Computed values

With r²SCAN, we obtain for sodium cadmium indium chloride (NaCdInCl₆) in P312 a CBM effective mass of 0.50 m0.

With r2SCAN+D3(BJ), we obtain for C₆H₆N₂OS₂ in P2₁ (under 0.5 GPa) an a of 8.965 angstrom, a lattice parameter b of 4.617 angstrom, a c-axis length of 9.939 angstrom, a mass density of 1.680 g/cc, a nearest-neighbor distance averaged over all atoms of 1.213 angstrom and a distance from hydrogen to the closest atom in its first coordination shell of 1.012 angstrom.

With PET-OMat-S (machine-learned potential), we obtain for AuCuPS4 in I-4 a ΔE_f of -0.14 eV/atom.

With PBEsol, we obtain for Mg₂AsP₇ in P1 (-1% [001] uniaxial strain) a V/N of 19.7 Å^3/atom.

With PBEsol, we obtain for potassium ytterbium selenide (KYbSe₂) in P6₃/mmc (remark: 4f levels left out) a calculated smallest direct gap of 2.686 eV.

With AM05, we obtain for Au₂Pt₇ intermetallic in P3̄1m a ΔE_f of 0.05 eV/atom.

Calculations on Mn2Ta5 in I4/mmm with MACE-MPA-0 (machine-learned potential) (remark: without LO-TO splitting) yield an ω_max(Γ) of 191 1/cm.

Calculations on barium cobalt silicide (BaCo₂Si) in P6₃/mmc (biaxial ε_∥ = -1.2%, (0001) plane) with LDA yield a magnetization M of 0.22 μ_B/atom.

With r²SCAN, we obtain for P2-NaCoO2 in P63/mmc (+4.5% shear strain between [1-100] and [0001]) an elastic strain energy of 4.191 meV atom⁻¹ and a σ_shear of 2.994 GPa.

With AM05, we obtain for TiNbPd₄ intermetallic in C2/m a D(E) averaged from about 0.2 eV below to about 0.2 eV above E_F of 0.759 states/eV per atom.

With r2SCAN+SOC, we obtain for AgCu₂Al₄ intermetallic in R3̄m a V/N of 16.6 Å^3/atom.

Calculations on VRe2 in Fd-3m with r²SCAN (remark: doubtful) yield a V/N of 15.7 Å^3/atom.

With HSE06, we obtain for KAuPSe₃ in C2/m (-1.2% [100] uniaxial strain) a calculated band gap of 2.07 eV. As measured, unstrained KAuPSe3 (C2/m) has a band gap of 1.93 eV (powder, 295 K, diffuse reflectance absorption edge).

Calculations on indium telluride (In₂Te₃) in F4̄3m with HSE06+D3(BJ) (remark: doubtful: the gap is so narrow that the bands may be crossed or inverted) yield a calculated band gap of 0.12 eV. As measured, In2Te3 (sphalerite, high-temperature, F-43m) has a band gap of 1.0 eV (298 K, approximate).

With rev-vdW-DF2, we obtain for CCl₂F₂ in Fdd2 (under 2 GPa) (remark: doubtful: two programs disagree under rev-vdW-DF2) a harmonic mean of the directional hole effective masses of 5.881 m0.

Calculations on TiWPt₂Al₄ intermetallic in Pmm2 (biaxial ε_∥ = -1%, (001) plane) with PBEsol yield a D(E) averaged from about 0.2 eV below to about 0.2 eV above E_F of 0.511 states/eV per atom, an elastic strain energy of 2.780 meV atom⁻¹ and a mean in-plane normal stress in the tension-positive convention of -3.003 GPa.

With PBEsol, we obtain for MnFe₄Co₂Pd intermetallic in P4/mmm a ΔE_f of 0.13 eV/atom.

Calculations on strontium tantalum oxide (SrTaO₃) in Pm3̄m (constrained to the SrVO₃ lattice) with r2SCAN+rVV10 yield a D(E) averaged from about 0.2 eV below to about 0.2 eV above E_F of 0.182 states/eV per atom.

With r²SCAN, we obtain for LaYSn₂Sb₂O₁₂ in P31m (biaxial ε_∥ = +1.5%, (0001) plane) (remark: doubtful) a harmonic mean of the directional hole effective masses of 3.084 m0.

Calculations on CrCoPt6 in P4mm (-2% biaxial strain in the (001) plane) with r²SCAN yield a V/N of 14.4 Å^3/atom.

With LDA, we obtain for C₁₀H₁₀Cl₂CdN₆O₂ in P1̄ (remark: doubtful) a CBM effective mass of 4.51 m0.

Calculations on thallium lithium bismuth chloride (TlLi₂BiCl₆) in R3̄ (under 0.5 GPa) with HSE06 yield a volumetric change of -2.982 %.

With r²SCAN, we obtain for magnesium zinc oxide (MgZnO₂) in P3m1 (+3% [112̄0] uniaxial strain, lateral dimensions fixed) a calculated band gap of 2.19 eV. Measurements on Mg0.5Zn0.5O (alloy) find a band gap of 4.5 eV (film, metastable solid solution).

With r²SCAN, we obtain for IrAl₂ intermetallic in Fm3̄m a ΔE_f of -0.80 eV/atom.